B-Nb2O5 (C2/c, No. 15); r²SCAN; cell volume per atom: 12.1 A^3/atom [expt.: volume 11.91 Å³/atom (diffraction)]
CsMnF4 (Pmma, No. 51); r²SCAN+U; largest local moment: 3.26 μB; saturation magnetisation μ_0M_s: 0.00 T; energy of the lowest non-ferromagnetic order relative to the ferromagnetic state: -8 meV per magnetic atom [expt.: CsMnF4 (P4/n): ordered moment 4 μB (for Mn, 2.2 K, neutron powder diffraction)]
MnReBr6 (Pnnm); r²SCAN+U (remark: the magnetic order is undecided); largest local moment: 4.50 μB; saturation magnetisation μ_0M_s: 0.00 T; energy of the lowest non-ferromagnetic order relative to the ferromagnetic state: -68 meV per magnetic atom
CuCN (P6_3mc, No. 186); r²SCAN; cell volume per atom: 11.8 A^3/atom
RbCuTiTe3 (P2_1/m, No. 11); r²SCAN+rVV10; cell volume per atom: 29.4 A^3/atom
LuScSnI2 (P2/m, No. 10); r²SCAN; net magnetic moment μ: 0.00 μ_B/atom
LiAg2Al (Fm-3m, No. 225); PBE; formation energy per atom: -0.26 eV per atom
Mg5Ag (R32, No. 155); r²SCAN; net magnetic moment μ: 0.00 μ_B/atom
Zr2Pt2InBi (I-42d, No. 122); PBE; net magnetic moment μ: 0.00 μ_B/atom
V(OH)2 (P-3m1, No. 164); r²SCAN; density: 3.42 g/cc; formation energy with respect to competing phases: 132 meV per atom; cohesive energy: 4.53 eV per atom
Cs2Sn2Se2S3 (R3, No. 146); r²SCAN+rVV10; density: 3.97 g/cc; formation energy with respect to competing phases: 46 meV per atom; cohesive energy: 3.45 eV per atom
Sr3Re2O9 (R-3m, No. 166); PBE; theoretical band-gap energy: 0.00 eV
KCu3As2 (R-3m, No. 166); HSE06+D3; net magnetic moment μ: 0.00 μ_B/atom
Sr2Cr3As2O2 (I4/mmm, No. 139); r²SCAN+rVV10; cell volume per atom: 16.7 A^3/atom
PbThI6 (P-31c, No. 163); r²SCAN+rVV10; cell volume per atom: 44.4 A^3/atom
Mn2NbMoO6 (R3, No. 146); r²SCAN+U; net magnetic moment μ: 0.70 μ_B/atom
CuVF7 (P21/m); r²SCAN+U; cell volume per atom: 14.1 A^3/atom
CsFe2As2 (I4/mmm, No. 139); r²SCAN+rVV10; formation energy per atom: -0.38 eV per atom
RbSi3As3 (P2/m, No. 10); r²SCAN; cell volume per atom: 28.0 A^3/atom
ordered ZrSb0.5P0.5 (P6_3/mmc, No. 194); r²SCAN; formation energy per atom: -1.29 eV per atom
AgTiO3 (Pbcm, No. 57); r²SCAN (remark: the magnetic order is undecided); largest local moment: 0.29 μB; saturation magnetisation μ_0M_s: 0.00 T
RbBi2ClF6 (P-3m1); HSE06; theoretical smallest direct band-gap energy Eg,dir: 5.74 eV; density: 6.22 g/cc; formation energy with respect to competing phases: 45 meV per atom
CoIBr (Cc, No. 9); r²SCAN+U+rVV10; formation energy per atom: -0.44 eV per atom
CuNiCl3 (Cmc2_1, No. 36); r²SCAN+U; net magnetic moment μ: 0.00 μ_B/atom
SrAgTeCl (P4/nmm); r²SCAN+rVV10; density: 5.66 g/cc; formation energy with respect to competing phases: 18 meV per atom; cohesive energy: 3.85 eV per atom
NaIn5Se5S3 (Cm, No. 8); r²SCAN+rVV10; net magnetic moment μ: 0.00 μ_B/atom
KCoF4 (Cmcm, No. 63); r²SCAN+U; largest local moment: 3.08 μB; saturation magnetisation μ_0M_s: 0.00 T; energy of the lowest non-ferromagnetic order relative to the ferromagnetic state: -114 meV per magnetic atom
MnFeAs (P4/nmm, No. 129); PBE; largest local moment: 3.16 μB; saturation magnetisation μ_0M_s: 0.00 T; absolute spin polarisation at the Fermi level: 0.0 %; energy of the lowest non-ferromagnetic order relative to the ferromagnetic state: -125 meV per magnetic atom [expt.: ordered moment 3.6 μB (tetragonal, for Mn, 290 K)]
YIrB (Pnma, No. 62); r²SCAN; density: 9.77 g/cc; formation energy with respect to competing phases: 92 meV per atom; cohesive energy: 6.53 eV per atom; density of states at the Fermi energy: 0.40 per eV per atom
BiAlO3 (Cm, No. 8); r²SCAN; ε∞ (r2SCAN): 5.23
TaSiCl8 (C2/m); r²SCAN+rVV10; density: 3.03 g/cc; formation energy with respect to competing phases: 14 meV per atom; cohesive energy: 3.92 eV per atom
VS4 (C2/c, No. 15); r²SCAN+rVV10; net magnetic moment μ: 0.00 μ_B/atom